Formula  Space group  Case  Method  Remark  Theoretical minimum vertical band gap [eV]  experimental value
tetragonal AsBaCa2P  P4mm, no. 99  -0.8% isotropic strain within the (100) plane  HSE06@PBE  -  2.516  -
monoclinic Hg2Pb2SeTe3  Pm, no. 6  -  SCAN  -  0.337  -
tetragonal O8SiSnZn4  I-4, no. 82  -  HSE06@PBE  -  3.637  -
SrPbO2  P4/mmm  -  DFT (PBEsol)  doubtful: the gap is so narrow that the bands may be crossed or inverted  0.140  -
zinc-blende InSb  F-43m  +3% biaxial strain in the (001) plane  PBEsol+SOC  doubtful: the gap is so narrow that the bands may be crossed or inverted  0.090  unstrained InSb (ZnS type, F-43m): band gap 0.17 eV (298 K)
trigonal hafnium oxide  P-3m1, no. 164  shear strain of +5.4% between the [11-20] and [0001] directions  DFT (LDA)  -  4.885  unstrained HfO2 (monoclinic, P21/c): smallest direct gap 5.61 eV (powder, 300 K, diffuse reflectance)
trigonal As2Ga3P  P3m1, no. 156  shear strain of +3.38% between the [1-100] and [0001] directions  GW (G0W0@PBE)  -  1.525  -
rhombohedral B4Co3LaO12  R32, no. 155  -  HSEsol  -  3.829  -
Pb2BiTaO6  Fm-3m  -  HSE06@PBE  -  2.006  -
monoclinic AlGa2InO6  Cm, no. 8  -  PBEsol0  -  4.499  -
orthorhombic In2N3Sc  Cmc21, no. 36  uniaxially strained by -1% along [001]  hybrid DFT (HSE06)  -  2.680  -
cubic perovskite CsCaF3  Pm-3m  +1% biaxial strain in the (001) plane  DFT (PBEsol)  -  7.055  -
hexagonal hafnium silicate  P-6m2, no. 187  -2% isotropic strain within the (10-10) plane  HSEsol  -  6.348  -
orthorhombic rubidium aluminate  Pna21, no. 33  -  HSE06@PBE  -  5.369  -
cubic F6GeKNa  F-43m, no. 216  -  GW (G0W0@PBE)  -  10.36  -
monoclinic CuGaO8W2  P2, no. 3  shear strain of +0.75% between the [001] and [010] directions  hybrid DFT (HSE06)  -  1.370  -
tetragonal ordered Hf0.5Ti0.5O2  I-4m2, no. 119  -  HSEsol  -  4.037  -
monoclinic Ba2LaNbO6  C2/m, no. 12  -  PBE0@PBE  -  5.782  -
tetragonal As4Mg2SiSn  I-4, no. 82  -3% isotropic strain within the (110) plane  hybrid DFT (HSE06)  -  1.808  -
orthorhombic O5TiW  Pmc21, no. 26  shear strain of +1.5% between the [001] and [010] directions  DFT (PBE)  doubtful: the cell may not be fully relaxed  0.871  -
monoclinic HfO8Sn3  P2/m, no. 10  -  SCAN  -  1.959  -
rhombohedral In4SSe2Te  R3m, no. 160  -  PBE+D3(BJ)  -  0.272  -
HfZrSi2O8  I-4  -1% uniaxial strain along [001]  hybrid DFT (HSE06)  -  6.378  -
tetragonal CrO6W  P4cc, no. 103  at p = 2.5 GPa  DFT (PBE)  doubtful: the gap is so narrow that the bands may be crossed or inverted  0.058  -